{"compound": "WC-type NbN", "space_group": "P-6m2", "system": "at 7.5 GPa", "method": "PBEsol", "single-crystal elastic constant C33 [GPa]": 862.1, "single-crystal elastic constant C44 [GPa]": 251.9, "Poisson's ratio (Voigt–Reuss–Hill average)": 0.233, "polycrystalline longitudinal sound velocity [km/s]": 9.013, "isotropic aggregate VS [km/s]": 5.321, "elastic Debye temperature θD [K]": 803.6, "measured": "NbN (hexagonal epsilon-NbN, P63/mmc) at ambient pressure: Poisson's ratio 0.272 (ceramic, 300 K, ultrasonic interferometry), longitudinal speed of sound 8.77 km/s (ceramic, 300 K, ultrasonic interferometry), transverse speed of sound 4.91 km/s (ceramic, 300 K, ultrasonic interferometry), Debye temperature 738 K (ceramic, 300 K, from elastic constants, ultrasonic interferometry)"}